crystal, symmetry, case, theory, remark, result, measured
Cs2CoSeSF, Cm, +1% [11-20] uniaxial strain, r²SCAN+rVV10, -, volume per atom 22.9 Å³/atom, -
ordered Hf0.5Zr0.5O2, Cmmm, -, r²SCAN, -, formation energy per atom -3.81 eV/atom, -
ScNbRuIn, P4mm, "uniaxially strained by +1.6% along [100], zero transverse strain", mTASK, -, average DOS within approximately ±0.2 eV of the Fermi level 0.694 states/eV per atom; average Fermi velocity 2.651 10⁵ m/s, -
Ti2ZrSe5Te, P3m1, ε_biax = +3% in the (0001) plane, r²SCAN+rVV10, -, strain energy Es 15.93 meV atom⁻¹; mean in-plane normal stress in the tension-positive convention 3.543 GPa, -
FeNi5, C2/m, -, MACE-MPA-0 (machine-learned potential), -, arithmetic mean of the Voigt and Reuss shear moduli 90.57 GPa; Young's modulus (Voigt–Reuss–Hill average) 235.9 GPa; ν_VRH 0.302; longitudinal sound velocity vl (polycrystalline) 6.054 km s⁻¹; transverse sound velocity vt of the polycrystalline aggregate 3.223 km s⁻¹; ΘD (elastic) 480.8 K, -
Rb2FeF5, P4/mmm, -, PBEsol, -, volume per atom 18.9 Å³/atom, Rb2FeF5 (Pnma): volume = 16.48 Å³/atom (diffraction)
IrPtAg2Al4, P4mm, -, WC, -, average DOS within approximately ±0.2 eV of the Fermi level 0.299 states/eV per atom, -
PbVF6, R-3m, -, revTPSS, doubtful: it includes the strain energy of another functional's geometry, formation energy per atom -2.60 eV/atom, -
TiV3Rh12, Im-3m, -, PET-MAD-S 1.6 (machine-learned potential), -, volume per atom 13.5 Å³/atom, -
CrCo2NiN, P4/mmm, -, BEEF-vdW, -, average DOS within approximately ±0.2 eV of the Fermi level 0.960 states/eV per atom; spin polarisation of the electronic states near the Fermi level -15.32 %; highest spin magnetic moment among all atomic sites 1.791 μB, -
ordered CdGe0.5Si0.5As2, I-42m, in the Cd2SnSiAs4 lattice, MS0, -, computed band gap Eg 0.00 eV, -
TaS2, -, "sheet, -1.2% uniaxial strain in its plane, at right angles to a shortest lattice vector", r²SCAN, -, average nearest-neighbor distance 2.462 angstrom; thickness t measured between outermost atomic centres 3.108 angstrom; shortest Ta nearest-neighbour distance 2.462 angstrom; maximum distance from Ta to its first-shell neighbors 2.474 angstrom; in-plane lateral strain 0.431 %, -
PdAgZnTl, F-43m, -, optB86b-vdW, -, average DOS within approximately ±0.2 eV of the Fermi level 0.344 states/eV per atom; average Fermi velocity 9.566 10⁵ m/s, -
VPd3, Pm-3m, +1.5% uniaxial strain along [001], r²SCAN+SOC, -, computed band gap Eg 0.00 eV, -
C4H2N4S4, C2/c, at 6 GPa, r²SCAN+D3(BJ)-ATM, doubtful, directionally averaged hole effective mass (harmonic mean) 2.140 m₀, -
Sc5Sb, Cmmm, -, MACE-MPA-0 (machine-learned potential), -, min. optical phonon freq. at Γ (imag. as negative) 105.1 cm-1, -